Computed values

Mg2SnF6 (P-31m) by the RPA on the volume (on r²SCAN's orbitals) => RPA atomic volume 13.56 A^3/atom
Li$_{4}$BeF$_{6}$ (Cc, No. 9) by the RPA on the volume (on r²SCAN's orbitals) => RPA atomic volume 10.03 A^3/atom
Ag$_{2}$SiTe$_{3}$ (Imm2, No. 44) by the RPA on the volume (on r²SCAN's orbitals) => RPA atomic volume 29.97 A^3/atom
BaB$_{6}$ (Pm$\bar{3}$m, No. 221) by the RPA on the volume (on r²SCAN's orbitals) => RPA atomic volume 11.06 A^3/atom; vs measured: volume = 11.11 Å³/atom (diffraction)
LiPbCl$_{3}$ (Pnma, No. 62) by the RPA on the volume (on r²SCAN's orbitals) => RPA atomic volume 22.17 A^3/atom
CaAu$_{6}$Bi$_{2}$ (P3m1, No. 156) by the RPA on the volume (on r²SCAN's orbitals) => RPA atomic volume 21.05 A^3/atom
ZrTa$_{2}$B$_{6}$ (P6/mmm, No. 191) by the RPA on the volume (on r²SCAN's orbitals) => RPA atomic volume 9.41 A^3/atom
LaThH$_{4}$ (I4$_{1}$/amd, No. 141) by the RPA on the volume (on r²SCAN's orbitals) => RPA atomic volume 13.99 A^3/atom
orthorhombic LaScO$_{3}$ by the RPA on the volume (on r²SCAN's orbitals) => RPA atomic volume 13.29 A^3/atom; vs measured: volume = 13.31 Å³/atom (diffraction)
BiIn$_{3}$Te$_{2}$ (I4/mmm, No. 139) by the RPA on the volume (on r²SCAN's orbitals) => RPA atomic volume 29.68 A^3/atom
CaBO2(OH) (P21/c) by the RPA on the volume (on r²SCAN's orbitals) => RPA atomic volume 10.67 A^3/atom; vs measured: volume = 10.61 Å³/atom (diffraction)
MgCN$_{2}$ (R$\bar{3}$m, No. 166) by the RPA on the volume (on r²SCAN's orbitals) => RPA atomic volume 10.85 A^3/atom